Simulation summary

According to PBEsol, InBNP (R3m) has a ρ of 5.155 g/cm^3, a mean nearest-neighbor separation of 1.810 Å, a length of lattice vector a of 3.359 Å, a c of 16.87 Å and a ⟨d⟩ from the P site to its 3 NNs of 2.060 Å.
At the rev-vdW-DF2 level, CoLiO4P (I-4) shows a ρ of 3.205 g/cm^3, a mean nearest-neighbor separation of 1.676 Å, a length of lattice vector a of 4.751 Å, a c of 7.385 Å and a minimum distance from Co to any other atom of 1.971 Å.
At the PBEsol level, CSi5 (I-4m2) shows a ρ of 2.579 g/cm^3, a mean nearest-neighbor separation of 2.160 Å, a length of lattice vector a of 3.569 Å, a c of 15.41 Å and a ⟨d⟩ from the C site to its 4 NNs of 2.035 Å.
At the PBE level, LaNbO4 (P-4m2) shows a ρ of 6.387 g/cm^3, a mean nearest-neighbor separation of 2.158 Å, a length of lattice vector a of 3.642 Å, a c of 5.799 Å and a ⟨d⟩ from the La site to its 4 NNs of 2.287 Å. As measured, LaNbO4 (monoclinic, C2/c) has a density of 5.906 g/cm³ (powder, X-ray density, XRD unit cell).
According to PBEsol, O4SSn (Cmmm) has a ρ of 5.321 g/cm^3, a mean nearest-neighbor separation of 1.959 Å, a length of lattice vector a of 6.474 Å, a length of lattice vector b of 6.583 Å, a c of 3.145 Å and a ⟨d⟩ from the S site to its 6 NNs of 1.959 Å. In the lab, O4SSn (Pnma) shows a density of 4.15 g/cm³.
At the PBEsol level, vacancy-ordered double perovskite Cs2TeCl6 (Fm-3m) shows a ρ of 3.551 g/cm^3, a mean nearest-neighbor separation of 2.805 Å, a length of lattice vector a of 10.43 Å and a ⟨d⟩ from the Cs site to its 12 NNs of 3.687 Å. Experiment gives Cs2TeCl6 (Fm-3m) a density of 3.51 g/cm³ (cubic) and a = 10.45 Å (J1_1 (K2PtCl6 type)).
At the r²SCAN level, AgIn (R-3m) shows a ρ of 8.899 g/cm^3, a mean nearest-neighbor separation of 2.972 Å, a length of lattice vector a of 3.216 Å, a c of 13.92 Å and a minimum distance from Ag to any other atom of 2.972 Å.
According to PBE, FeNi4Se8Y (F-43m) has a ρ of 5.785 g/cm^3, a mean nearest-neighbor separation of 2.470 Å, a length of lattice vector a of 10.51 Å and a ⟨d⟩ from the Se site to its 4 NNs of 2.498 Å.
At the r²SCAN level, CsCl-type MgRh shows a ρ of 7.170 g/cm^3, a mean nearest-neighbor separation of 2.675 Å, a length of lattice vector a of 3.089 Å and a ⟨d⟩ from the Mg site to its 8 NNs of 2.675 Å. As measured, it has a = 3.099 Å (X-ray powder diffraction).
At the rev-vdW-DF2 level, CdO (P4/nmm) shows a ρ of 7.628 g/cm^3, a mean nearest-neighbor separation of 2.274 Å, a length of lattice vector a of 4.204 Å, a c of 3.164 Å and a ⟨d⟩ from the Cd site to its 4 NNs of 2.274 Å. In experiments on CdO (rock-salt, Fm-3m), the density is 8.15 g/cm³.
According to PBEsol, CdNiSeTe (R3m) has a ρ of 6.453 g/cm^3, a mean nearest-neighbor separation of 2.429 Å, a length of lattice vector a of 3.959 Å, a c of 21.48 Å and a ⟨d⟩ from the Ni site to its 4 NNs of 2.370 Å.
At the PBEsol level, post-perovskite F3MgNa shows a ρ of 3.135 g/cm^3, a mean nearest-neighbor separation of 2.049 Å, a length of lattice vector a of 2.998 Å, a length of lattice vector b of 10.04 Å, a c of 7.344 Å and a minimum distance from Mg to any other atom of 1.971 Å. In the lab, F3MgNa (neighborite, Pnma) shows a density of 3.058 g/cm³ (X-ray density).
At the PBE level, GaOs3 (P63/mmc) shows a ρ of 18.40 g/cm^3, a mean nearest-neighbor separation of 2.680 Å, a length of lattice vector a of 5.543 Å, a c of 4.344 Å and a ⟨d⟩ from the Os site to its 12 NNs of 2.738 Å.
At the PBEsol level, AuIn2Pd2 (P3m1) shows a ρ of 11.27 g/cm^3, a mean nearest-neighbor separation of 2.666 Å, a length of lattice vector a of 4.458 Å, a c of 5.471 Å and a ⟨d⟩ from the Pd site to its 11 NNs of 2.828 Å.
At the PBE level, Al2As2Ba3Hf3 (P-4m2) shows a ρ of 5.218 g/cm^3, a mean nearest-neighbor separation of 2.911 Å, a length of lattice vector a of 4.735 Å, a c of 16.34 Å and an As-site bond distance averaged over the first neighbor shell of 2.565 Å.
According to r²SCAN, Ge4NbSi4Ti3 (C2) has a ρ of 5.894 g/cm^3, a mean nearest-neighbor separation of 2.550 Å, a length of lattice vector a of 8.454 Å, a length of lattice vector b of 4.915 Å, a c of 8.671 Å and a β (conventional cell) of 90.10 °.
According to PBE+D3(BJ), SSeSn (P3m1) (P3m1-ordered, unlike-pair fraction 10%) has a ρ of 5.317 g/cm^3, a mean nearest-neighbor separation of 2.650 Å, a length of lattice vector a of 3.749 Å and a c of 29.47 Å.
At the r²SCAN level, AuCs3Se (P63/mmc) shows a ρ of 4.047 g/cm^3, a mean nearest-neighbor separation of 3.540 Å, a length of lattice vector a of 8.427 Å, a c of 9.002 Å and a ⟨d⟩ from the Se site to its 6 NNs of 3.371 Å.
At the PBEsol level, ReGe2 (I4/mmm) shows a ρ of 12.48 g/cm^3, a mean nearest-neighbor separation of 2.675 Å, a length of lattice vector a of 3.272 Å, a c of 8.240 Å and a minimum distance from Re to any other atom of 2.675 Å.
According to PBEsol, cristobalite-like BO4P has a ρ of 2.738 g/cm^3, a mean nearest-neighbor separation of 1.478 Å, a length of lattice vector a of 4.385 Å, a c of 6.674 Å and a ⟨d⟩ from the B site to its 4 NNs of 1.466 Å. Experimentally, it has a density of 2.76 g/cm³ (high-cristobalite type, flotation) and a = 4.341, c = 6.653 Å (H0_7).
At the r²SCAN+rVV10 level, Ge2S6Sb2Sn (R3m) shows a ρ of 4.498 g/cm^3, a mean nearest-neighbor separation of 2.605 Å, a length of lattice vector a of 3.787 Å, a c of 62.40 Å and a S-site bond distance averaged over the first neighbor shell of 2.716 Å.
According to PBE, Sn2Al (I4/mmm) has a ρ of 6.000 g/cm^3, a mean nearest-neighbor separation of 3.057 Å, a length of lattice vector a of 3.456 Å, a c of 12.25 Å and a ⟨d⟩ from the Sn site to its 12 NNs of 3.325 Å.
According to rev-vdW-DF2, MoSe4Ti (P-3m1) has a ρ of 6.156 g/cm^3, a mean nearest-neighbor separation of 2.552 Å, a length of lattice vector a of 3.414 Å, a c of 12.29 Å and a ⟨d⟩ from the Mo site to its 6 NNs of 2.569 Å.
According to PBE, NbO4Ti (I41md) has a ρ of 4.971 g/cm^3, a mean nearest-neighbor separation of 2.002 Å, a length of lattice vector a of 6.740 Å, a c of 6.022 Å and a ⟨d⟩ from the Ti site to its 6 NNs of 2.015 Å.
At the PBEsol level, CaO6Sr2Te (C2/m) shows a ρ of 5.278 g/cm^3, a mean nearest-neighbor separation of 2.076 Å, a length of lattice vector a of 9.963 Å, a length of lattice vector b of 5.773 Å, a c of 5.847 Å and a β (conventional cell) of 124.8 °.
At the PBE level, O6PbSn2Zr (P4/mmm) shows a ρ of 7.048 g/cm^3, a mean nearest-neighbor separation of 2.258 Å, a length of lattice vector a of 5.933 Å, a c of 4.229 Å and a ⟨d⟩ from the Sn site to its 12 NNs of 2.975 Å.
At the PBEsol level, Ge3HfPd6Si3 (P-6m2) shows a ρ of 9.264 g/cm^3, a mean nearest-neighbor separation of 2.510 Å, a length of lattice vector a of 5.408 Å, a c of 7.920 Å and a ⟨d⟩ from the Hf site to its 2 NNs of 2.719 Å.
At the PBE+D3(BJ) level, PtTe (P63/mmc) shows a ρ of 12.53 g/cm^3, a mean nearest-neighbor separation of 2.795 Å, a length of lattice vector a of 4.207 Å, a c of 5.579 Å and a minimum distance from Pt to any other atom of 2.790 Å. In the lab, it shows a = 4.111, c = 5.446 Å (diffraction).
According to PBEsol, BPt4Y (P6/mmm) has a ρ of 15.37 g/cm^3, a mean nearest-neighbor separation of 2.426 Å, a length of lattice vector a of 5.370 Å, a c of 7.615 Å and a Pt-site bond distance averaged over the first neighbor shell of 2.467 Å.
According to LDA, La2Ag2Zr3O10 (I4/mmm) has a ρ of 6.626 g/cm^3, a mean nearest-neighbor separation of 2.078 Å, a length of lattice vector a of 3.982 Å, a c of 29.32 Å and a Zr-site bond distance averaged over the first neighbor shell of 2.027 Å.
At the PBEsol level, Hf2O6Ti (P-3m1) shows a ρ of 9.057 g/cm^3, a mean nearest-neighbor separation of 2.109 Å, a length of lattice vector a of 3.530 Å, a c of 8.508 Å and a ⟨d⟩ from the Ti site to its 8 NNs of 2.103 Å.
At the PBE level, CCd3S (Pmmm) shows a ρ of 6.038 g/cm^3, a mean nearest-neighbor separation of 2.377 Å, a length of lattice vector a of 3.880 Å, a length of lattice vector b of 4.233 Å, a c of 6.383 Å and a ⟨d⟩ from the S site to its 4 NNs of 2.673 Å.